DFT results

According to r2SCAN, Ti₅C₂N₃ (Immm) ((001) biaxial strain, ε = -3%) has a V/N of 9.3 Å^3/atom. According to vdW-DF2, ZnIr₂Ge (Fm3̄m) has a V/N of 15.7 Å^3/atom. According to PBEsol, HfTiNb2Si8 (P2) has a V/N of 14.6 Å^3/atom. At the PBEsol level, Sc3Se2S2 (C2/m) shows a V/N of 21.5 Å^3/atom. At the HSE06 level, TaCu₅ (C2/m) shows a V/N of 13.0 Å^3/atom. At the PBEsol level, LaSn₂BiO₆ (R3̄) (uniaxial strain ∥ [112̄0]: +1%) shows a V/N of 16.4 Å^3/atom. At the MACE-MPA-0+D3(BJ) (machine-learned potential) level, C₁₀H₆B₂F₄N₄ (C2/m) (pressure: 6 GPa) shows a V/N of 8.9 Å^3/atom. In the lab, C10H6B2F4N4 (C2/m) at ambient pressure shows a volume of 11.02 Å³/atom (295 K, diffraction). At the SevenNet-0 (machine-learned potential) level, VCo₂Si₃ (R3m) (uniaxial strain ∥ [0001]: +1.5%) shows a V/N of 13.3 Å^3/atom.